Computed values

## CdZnSSe (space group P3m1, No. 156), under 2 GPa
DFT (LDA) results
computed smallest direct gap: 0.535 eV
expt.: Cd0.5Zn0.5S0.5Se0.5 (wurtzite, P63mc): band gap 2.45 eV (film, 300 K, optical transmission)

## PbZnS₂ (space group P6̄m2, No. 187)
PBE0@PBE results
computed smallest direct gap: 2.544 eV

## Al₂SeS (space group Pmn2₁, No. 31)
DFT (LDA) results
computed smallest direct gap: 1.738 eV

## SnGe5N8 (space group Pm), -1.2% biaxial strain in the (001) plane
HSEsol results
computed smallest direct gap: 3.089 eV

## ScCuS₂ (space group P3m1, No. 156)
DFT (LDA) results
computed smallest direct gap: 1.446 eV
expt.: smallest direct gap 2.3 eV (optical absorption)

## tetragonal BaTiO3 (space group P4mm), +0.75% biaxial strain in the (001) plane
DFT-PBEsol results
computed smallest direct gap: 2.081 eV
expt.: unstrained BaTiO3 (P4mm): smallest direct gap 3.05 eV (298 K, optical absorption)

## AgAlW₂O₈ (space group P2/c, No. 13)
HSE06@PBE results
computed smallest direct gap: 4.241 eV

## YIn₂AlO₆ (space group R3, No. 146), fixed ScIn₂AlO₆ cell
B3LYP results
computed smallest direct gap: 5.104 eV

## HfSnGe₂O₈ (space group Cmm2, No. 35), +1.2% isotropic strain within the (010) plane
DFT (LDA) results
computed smallest direct gap: 1.288 eV

## MgZn₂O₃ (space group P3m1, No. 156), under 16 GPa
HSE06@PBE results
computed smallest direct gap: 3.347 eV
expt.: MgZn2O3 (alloy, P63mc): band gap 3.99 eV (film, optical transmission)

## AlVO4 (space group I-4m2), +0.5% biaxial strain in the (100) plane
PW91 results
computed smallest direct gap: 0.768 eV

## SnGa₂O₄ (space group Ama2, No. 40)
PBE0@PBE results
computed smallest direct gap: 4.836 eV

## 2H-ZnS, -1.2% strain applied along the [112̄0] axis
DFT-PBE results
computed smallest direct gap: 2.247 eV
expt.: unstrained ZnS (2H, P63mc): band gap 3.91 eV (2 K, gap at Gamma)

## La₂GaAlO₆ (space group C2/m, No. 12), +0.5% isotropic strain within the (001) plane
DFT (LDA) results
computed smallest direct gap: 3.991 eV

## InGa3P3As (space group Cm)
HSE06@PBE results
computed smallest direct gap: 1.787 eV

## Ag2ZnGeS4 (space group I-4), -1.5% biaxial strain in the (001) plane
HSE06@PBE results
computed smallest direct gap: 2.100 eV
expt.: unstrained Ag2ZnGeS4 (tetragonal, I-42m): band gap 2.5 eV

## willemite-II Si₃N₄ (space group I4̄3d, No. 220), under 16 GPa
GFN1-xTB (tight binding) results
computed smallest direct gap: 5.095 eV
expt.: Si3N4 (c (cubic), Fd-3m) at ambient pressure: band gap 4.8 eV

## TiSnS₃Se (space group P3m1, No. 156), +2.4% isotropic strain within the (0001) plane
PBE+D3(BJ) results
remark: doubtful: the gap is so narrow that the bands may be crossed or inverted
computed smallest direct gap: 0.319 eV

## In₂GaP₃ (space group Imm2, No. 44), -0.75% strain applied along the [100] axis
GLLB-SC results
computed smallest direct gap: 1.917 eV

## CaNbAsO₆ (space group P312, No. 149), fixed PbNbAsO₆ cell
HSE06@PBE results
computed smallest direct gap: 4.079 eV

## w-BN, -1.2% isotropic strain within the (0001) plane
GW (G₀W₀@PBE) results
computed smallest direct gap: 10.32 eV
expt.: BN (hexagonal (layered), P63/mmc): smallest direct gap 6.42 eV (film, 300 K, photocurrent excitation spectroscopy)

## Ga3AlO6 (space group Cm), +2% uniaxial strain along [010]
RPBE results
computed smallest direct gap: 2.760 eV
expt.: Al0.5Ga1.5O3 (alloy, monoclinic beta, C2/m): band gap 5.15 eV (film, XPS energy loss onset)

## Sc3InN4 (space group R-3m), -1.5% uniaxial strain along [1-100]
WC results
computed smallest direct gap: 1.543 eV

## SrC₂N₂Se₂ (space group C2/c, No. 15), -1.2% strain applied along the [001] axis
HSE06@PBE results
computed smallest direct gap: 4.364 eV

## Pb2SSe (space group R-3m), -1.5% uniaxial strain along [1-100]
hybrid DFT (HSE06) results
computed smallest direct gap: 0.930 eV
expt.: unstrained PbS0.5Se0.5 (alloy, Fm-3m): band gap 0.33 eV (300 K)

## B-Ta₂O₅
HSE06@PBE results
computed smallest direct gap: 5.239 eV
expt.: Ta2O5 (Amm2): band gap 4.0 eV (powder, diffuse reflectance)

## HfZrS₄, two-dimensional crystal
PBE0@PBE results
computed smallest direct gap: 2.921 eV

## KNaVNbO6 (space group Pmmm), on the lattice of KNaTaNbO6
DFT-PBE results
computed smallest direct gap: 0.492 eV

## MgZnO₂ (space group P3m1, No. 156)
DFT (LDA) results
computed smallest direct gap: 1.340 eV
expt.: MgZnO2 (alloy, P63mc): band gap 4.5 eV (film)

## PbZnZr₂O₆ (space group P4/mmm, No. 123)
HSE06@PBE results
remark: doubtful: the step to a band edge, which was taken from another method's bands, may not hold here
computed smallest direct gap: 1.434 eV

## Sc2O3 (space group P6/mmm), on the lattice of Y2O3
hybrid DFT (HSE06) results
computed smallest direct gap: 3.237 eV
expt.: unstrained Sc2O3 (Ia-3): band gap 6.0 eV (approximate)

## YSc₂AlN₄ (space group R3m, No. 160)
mBJ results
computed smallest direct gap: 2.225 eV